Calculated properties

We ran HSE06 on Fe2CoB2 in P2/m and found that its calculated energy band gap is 0.00 eV.
We ran mBEEF on PbHfO3 in P21/m and found that its calculated energy band gap is 2.78 eV. As measured, PbHfO3 (perovskite, Pbam) has a band gap of 3.4 eV (optical measurement).
When EuGe2-type barium disilicide ((11-20) plane strained biaxially by -2.25%, remaining dimensions unchanged) is calculated with r²SCAN+SOC, the calculated energy band gap is 0.00 eV. When unstrained BaSi2 (phase not stated) is measured, the band gap is 1.3 eV (approximate value).
When CaAuAgGe2 in I-4m2 is calculated with HISS+SOC, the calculated energy band gap is 0.00 eV.
We ran r2SCAN on NbRu5Al4 in P4/mmm and found that its calculated energy band gap is 0.00 eV.
When TiWInC in P-6m2 is calculated with r²SCAN+SOC, the calculated energy band gap is 0.00 eV.
When half-Heusler titanium nickel tin is calculated with GW (G₀W₀@PBE), the calculated energy band gap is 0.72 eV.
We ran PBEsol on CuCd2AlSe4 in I-42m (in the CuZn2AlSe4 lattice) and found that its calculated energy band gap is 0.97 eV.